- Zr₄Ag₂K₃F₂₃ [P2₁/c, No. 14]: DFT (r2SCAN) conduction-band effective mass along b 38 m_0, m_e* (11° from a*) 49 m_0
- GaIrNiZr [I4̄m2, No. 119]: DFT (r2SCAN) mean atomic volume 15.0 Å³/atom
- Sn2ClF3 [P21/m]: hybrid DFT (HSE06) computed electronic band gap 3.95 eV
- Cr₃FeZn₂O₈ [R3̄m, No. 166]: r2SCAN+U in-plane (ab) electron effective mass 20 m_0
- Ir₂Ca₂Ge₂C [C2/m, No. 12]: DFT (r2SCAN) formation energy per atom -0.63 eV per atom
- CuSbS₂ [Cc, No. 9]: DFT (r2SCAN) mean atomic volume 21.6 Å³/atom; vs measured: CuSbS2 (Pnma): volume 20.69 Å³/atom (diffraction)
- LaYSbO2 [I4mm]: DFT (r2SCAN) O quadrupolar coupling magnitude 0.790 MHz, highest pure quadrupole resonance frequency of oxygen 0.230 MHz
- CaSrSbF₂ [I4mm, No. 107]: DFT (r2SCAN) dip position in the reflection spectrum 440 nm, reflectance at the dip minimum 6 %